compound, symmetry, case, theory, remark, result, experiment
CaIn2As2, R-3m, -, HSE06, -, "calculated direct gap E_g,dir 0.370 eV", -
CaLi2Na2P2, #166, -0.8% uniaxial strain parallel to [1-100], TASK, -, "calculated direct gap E_g,dir 2.865 eV", -
zincblende GaAs, #216, (110)-plane biaxial strain: +1%, r²SCAN+D3(BJ), -, "calculated direct gap E_g,dir 0.811 eV", unstrained GaAs (F-43m): band gap = 1.4 eV (300 K)
Ga2MgSiN4, #121, (001)-plane biaxial strain: -3%, GW (G₀W₀@r²SCAN), -, "calculated direct gap E_g,dir 4.902 eV", -
AlYSc2N4, #99, -, r2SCAN, -, "calculated direct gap E_g,dir 0.369 eV", -
Au2MgF8, #12, (001)-plane biaxial strain: -3%, TASK, -, "calculated direct gap E_g,dir 2.542 eV", -
GaInCdTe4, #82, -, PBEsol+SOC, -, "calculated direct gap E_g,dir 0.638 eV", -
BaSbAsO6, #149, -, PBEsol, -, "calculated direct gap E_g,dir 3.334 eV", -
CuNa2LiO2, #139, -, TASK, -, "calculated direct gap E_g,dir 3.109 eV", -
PbZr2GeS6Se2, #8, at a pressure of 1.5 GPa, PBEsol0, -, "calculated direct gap E_g,dir 1.826 eV", -
Al2RuHf, #216, -, vdW-DF-cx, doubtful: the gap is so narrow that the bands may be crossed or inverted, "calculated direct gap E_g,dir 0.081 eV", -
ScSeF, #12, (001)-plane biaxial strain: +0.75%, HSE06+D3, -, "calculated direct gap E_g,dir 2.717 eV; E_strain 0.643 meV atom⁻¹; mean biaxial stress (tension positive) 0.911 GPa", -
Ca2MgF6, #162, -3% uniaxial strain parallel to [0001], LDA, -, "calculated direct gap E_g,dir 6.721 eV", -
Ar, #223, at a pressure of 6 GPa, RS-DDH, -, "calculated direct gap E_g,dir 13.34 eV", Ar (Fm-3m) at ambient pressure: band gap = 14.2 eV (exciton series limit in absorption and reflection)
Ga2Al3Sb2As3, #8, "+1% (001) biaxial strain, out-of-plane dimension fixed", PBEsol+D3(BJ), -, "calculated direct gap E_g,dir 0.769 eV", -
chalcopyrite CdGeP2, #122, -, HISS+SOC, -, "calculated direct gap E_g,dir 2.082 eV", band gap = 1.8 eV (0 K)
RhAsSe, #198, at a pressure of 20 GPa, DD-RSH-CAM, -, "calculated direct gap E_g,dir 1.996 eV", -
Ga3CuAs2Se2, #115, -, HSE06, -, "calculated direct gap E_g,dir 0.934 eV", -
tetradymite-type Sb2SeTe2, R-3m, +4.5% shear strain between [1-100] and [0001], GW (G₀W₀@HSE06), -, "calculated direct gap E_g,dir 0.366 eV", "unstrained Sb2SeTe2 (R-3m): band gap = 0.34 eV (296 K, optical transmission)"
ordered Mg0.5Zn0.5O, #186, at a pressure of 3 GPa, HSE06, -, "calculated direct gap E_g,dir 3.494 eV", "Mg0.5Zn0.5O (alloy, P63mc): band gap = 4.5 eV (film)"
SiO2, #33, -, HSE06, -, "calculated direct gap E_g,dir 7.515 eV", "SiO2 (P42/mnm): optical gap = 8.75 eV (single crystal, 290 K, optical absorption threshold)"
BiAlMg2O6, #146, -, AM05, -, "calculated direct gap E_g,dir 1.788 eV", -
BaScAgSe3, Cmcm, -, PBEsol, -, "calculated direct gap E_g,dir 1.005 eV", -
Al2SrC2, #164, -, MN12-SX, -, "calculated direct gap E_g,dir 2.005 eV", -